Computed values

| formula | space group | case | functional | remark | result | expt. |
|---|---|---|---|---|---|---|
| NiAl | Pm-3m | under a constant hydrostatic pressure of 8 GPa | r2SCAN meta-GGA | - | lattice constant a 2.821 Å | NiAl (CsCl type, Pm-3m) at ambient pressure: a = 2.89 Å (phase in Cr-NiAl eutectic) |
| (11-20) 180° domain wall in wurtzite Ga0.500Sc0.500N | - | armchair-type inversion domain boundary, one disorder realization with 240 sites | r2SCAN+rVV10 | - | lattice constant a (of a single domain) 3.387 Å; lattice constant c (of a single domain) 5.084 Å | - |
| PbMgLi2 | Fm-3m | - | r2SCAN meta-GGA | - | lattice constant a 6.768 Å | a = 6.781 Å (diffraction) |
| polar orthorhombic Hf0.25Zr0.75O2 with Ge substituting for 6.25% of the cations | - | zero external stress, random alloy modelled by one Zr23Hf7Ge2O64 SQS | r2SCAN meta-GGA | not checked against measurements | lattice constant a 5.311 Å; lattice constant b 5.041 Å; lattice constant c 5.074 Å | - |
| TiO2 (rutile phase, 8-f.u. supercell, 1 Ti replaced with Zr) | - | (101) film coherently strained to RuO2, space group P-1, ideal rutile axes | r2SCAN+rVV10 | not checked against measurements; for one orientation of the dopants | lattice constant a 4.628 Å; lattice constant b 4.466 Å; lattice constant c 3.008 Å; volume per formula unit 31.07 Å³; largest deviation of a cell angle from 90° 1.8 degrees | - |
| rocksalt AlN co-doped with 8.33% Ca on the cation sublattice and 8.33% O on the anion sublattice | - | zero external stress, random alloy modelled by one Al44Ca4N44O4 SQS | DFT-LDA | not checked against measurements | lattice constant a 4.083 Å | - |
| NaCl-type GaN with Yb substituting 4.17% of the cations | - | zero external stress, random alloy modelled by one Ga46Yb2N48 SQS | r2SCAN meta-GGA | not checked against measurements | lattice constant a 4.249 Å | - |
| wurtzite Al0.67Sc0.33N with Be on 2.08% of the cation sites and O on 2.08% of the anion sites | - | zero external stress, random alloy modelled by one Al31Sc16BeN47O SQS | HSE06 hybrid DFT | not checked against measurements | lattice constant a 3.262 Å; lattice constant c 4.985 Å | - |
| wurtzite AlN with Ca on 4.17% of the cation sites and Ge on 4.17% of the cation sites | - | stress-free, one quasi-random Al44Ca2Ge2N48 cell | HSE06 hybrid DFT | not checked against measurements | lattice constant a 3.132 Å; lattice constant c 5.007 Å | - |
| rutile TiO2 with 1 Zr for Ti in 8 formula units | - | (110) film at +2% biaxial strain, space group Cm, the ideal rutile cell's axes a ≤ b | r2SCAN+rVV10 | not checked against measurements; for one orientation of the dopants; its symmetry isn't settled | lattice constant a 4.648 Å; lattice constant b 4.648 Å; lattice constant c 3.052 Å; volume per formula unit 32.94 Å³; largest deviation of a cell angle from 90° 2.4 degrees | - |
| ZnLiGe | P-6m2 | - | r2SCAN meta-GGA | - | lattice constant a 4.230 Å; lattice constant c 9.343 Å | a = 4.277, c = 9.365 Å (diffraction) |
| ruthenium | P6_3/mmc | - | r2SCAN meta-GGA | - | lattice constant a 2.708 Å; lattice constant c 4.268 Å | - |